Simulation summary

DFT-PBEsol predicts that cubic SrHfO$_3$ has a V/N of 13.7 Å³ per atom.

r2SCAN+D3(BJ) predicts that C$_7$H$_6$ClNO$_2$ (P$\bar{1}$, no. 2) (P = 3 GPa) (remark: doubtful: the cell isn't fully relaxed) has a V/N of 8.8 Å³ per atom. When C7H6ClNO2 (P-1) at ambient pressure is measured, the volume is 10.99 Å³/atom (293 K, diffraction).

revPBE0 predicts that SrNbNO2 (Ima2) has a V/N of 13.6 Å³ per atom.

PET-OMat-S (machine-learned potential) gives URhAl (P$\bar{6}$2m, no. 189) (under uniaxial strain of +0.75% in the [0001] direction) a V/N of 18.7 Å³ per atom. Measurements on unstrained URhAl (P-62m) find a volume of 18.79 Å³/atom (diffraction).

DFT-PBEsol gives Hf$_3$Pt$_2$NiAl$_3$ (P$\bar{6}$2m, no. 189) (under uniaxial strain of +1.6% in the [0001] direction) a V/N of 16.6 Å³ per atom.

r2SCAN+D3(BJ) gives β-TeO$_2$ a V/N of 15.2 Å³ per atom. Measurements on it find a volume of 15.36 Å³/atom (diffraction).

DFT-PBEsol predicts that Mo$_5$Ru$_3$Ni$_2$ (Cm, no. 8) (P = 7.5 GPa) has a V/N of 13.4 Å³ per atom.

DFT-r2SCAN gives MgCu2SiSe4 (Pmn21) (-1% uniaxial strain along [010]) a V/N of 21.9 Å³ per atom. When unstrained MgCu2SiSe4 (Pmn21) is measured, the volume is 21.98 Å³/atom (293 K, diffraction).

MACE-MPA-0 (machine-learned potential) gives Al$_7$PSb$_6$ (I$\bar{4}$m2, no. 119) a V/N of 28.4 Å³ per atom.

DFT-r2SCAN predicts that Pt$_2$ZnGe$_2$ (P$\bar{3}$m1, no. 164) (P = 4 GPa) has a V/N of 16.3 Å³ per atom.

SevenNet-0 (machine-learned potential) predicts that Rb5CuO2Te (P4/mmm) has a V/N of 34.0 Å³ per atom.

DFT-PBEsol predicts that Sr4Cr3O10 (I4/mmm) (remark: not the ground state) has a V/N of 11.7 Å³ per atom.